First-principles data

We ran SevenNet-l3i5 (machine-learned potential) on RbBrF (I4/mmm, tetragonal) and found that its formation energy per atom is -1.88 eV per atom.

We ran r2SCAN+D3(BJ) on intermetallic Al₂Cu (I4/mmm, tetragonal) (remark: doubtful: it includes the strain energy of another functional's geometry) and found that its formation energy per atom is -0.08 eV per atom. In experiments on Al2Cu (θ, I4/mcm), the formation enthalpy is -40.2 kJ/mol.

When intermetallic Ni₂In₅ (C2/m, monoclinic) is calculated with r2SCAN (remark: doubtful: it includes the strain energy of another functional's geometry), the formation energy per atom is 0.07 eV per atom.

We ran PBEsol on SrPbO3 (R-3c) and found that its formation energy per atom is -1.78 eV per atom. In experiments on SrPbO3 (Pnma), the formation enthalpy is -949.4 kJ/mol, or -1.968 eV/atom (powder, 298.15 K, isoperibol solution calorimetry in 6M HCl).